Computed values

crystal & space group & case & method & remark & result & observed \\
\hline
cubic Laves phase TaCr$_2$ & - & - & SevenNet-l3i5 (machine-learned potential) & - & volume 14 Å^3/atom & TaCr2 (P63/mmc): volume = 14.11 Å³/atom (diffraction) \\
RbPbSbBr$_2$Cl$_4$ & #5 & - & revTPSS & doubtful: it includes the strain energy of another functional's geometry & formation energy referenced to the P312 phases of RbPbSbCl$_6$ and RbPbSbBr$_6$ -0.478 meV per atom & - \\
rhombohedral KNbO$_3$ & - & +2.4% biaxial strain in the (11-20) plane, other dimensions held & HSE06 & - & calculated lowest direct band-gap energy E$_{dir}$ 4.837 eV & - \\
In4GaPAs4 & Imm2 & - & PET-OMat-S (machine-learned potential) & - & volume 28 Å^3/atom & - \\
Al$_3$N$_2$P & #156 & - & BEEF-vdW & - & softest optical mode frequency at q = 0 (negative if unstable) 123.0 cm^-1 & - \\
Mg$_4$HgZnO$_6$ & #164 & - & mBJ & - & m$_h$* (harmonic average over directions) 1.815 m₀; median optical transition energy E$_{med}$ 10.24 eV & - \\
TaWRu4Pt2 & I4/mmm & - & LDA & - & mean density of states in a window of roughly ±0.2 eV centred on E$_F$ 0.602 states/eV per atom & - \\
TiClBr$_3$ & #9 & - & r2SCAN+D3(BJ) & - & E$_{form}$ -1.6 eV/atom & - \\